DFT results

## TiPdNiAl [F4̄3m]
DFT (r2SCAN) results
formation energy: -0.67 eV per atom

## ordered SrPb₂Te₁.₅Se₁.₅ [C2/m]
mBEEF results
remark: doubtful: it includes the strain energy of another functional's geometry
formation energy: -1.00 eV per atom

## NiV₂S₄ [C2/m]
SevenNet-l3i5 (machine-learned potential) results
formation energy: -0.81 eV per atom

## Sn₃S₃Se₂Te [Cm]
r²SCAN+rVV10 results
remark: doubtful: it includes the strain energy of another functional's geometry
formation energy: -0.43 eV per atom

## ordered Ti₃Mo₀.₅W₀.₅Si₄ [Cmmm]
TM results
remark: doubtful: it includes the strain energy of another functional's geometry
formation energy: -0.54 eV per atom

## NaBa₂RuO₆ [Fm3̄m]
SevenNet-l3i5 (machine-learned potential) results
formation energy: -1.77 eV per atom

## Ba2Cu6P3 [P-62m]
r²SCAN+SOC results
remark: doubtful: it includes the strain energy of another functional's geometry
formation energy: -0.53 eV per atom

## Zn₂CdS₂Se [Cmc2₁]
DFT (LDA) results
remark: doubtful: it includes the strain energy of another functional's geometry
formation energy: -0.73 eV per atom

## Zn₃TeS₂ [Cmc2₁]
OFR2 results
remark: doubtful: it includes the strain energy of another functional's geometry
formation energy: -0.73 eV per atom

## Bi₃AsTe₃ [P2₁/m]
DFT (LDA) results
remark: doubtful: it includes the strain energy of another functional's geometry
formation energy: -0.06 eV per atom

## InSbO₃ [R3̄], 2D sheet, 1-layer slab
MS0 results
remark: doubtful: it includes the strain energy of another functional's geometry
formation energy: -1.52 eV per atom

## A15 Nb3Al [Pm-3n]
PET-MAD-S 1.6 (machine-learned potential) results
formation energy: -0.23 eV per atom
experiment: formation enthalpy = -77 kJ/mol (powder, 298 K, Knudsen effusion vapour pressure)

## ScTi₂PtN [I4/mcm]
PET-OMAD-S (machine-learned potential) results
formation energy: -1.39 eV per atom

## RbNiInCl₆ [P312]
SOGGA results
remark: doubtful: it includes the strain energy of another functional's geometry
formation energy: -1.16 eV per atom

## Mg₄FeRh₅ [P4/mmm]
MACE-MPA-0 (machine-learned potential) results
formation energy: -0.41 eV per atom

## MgY8S4 [I4/m]
DFT-PBEsol results
formation energy: -1.30 eV per atom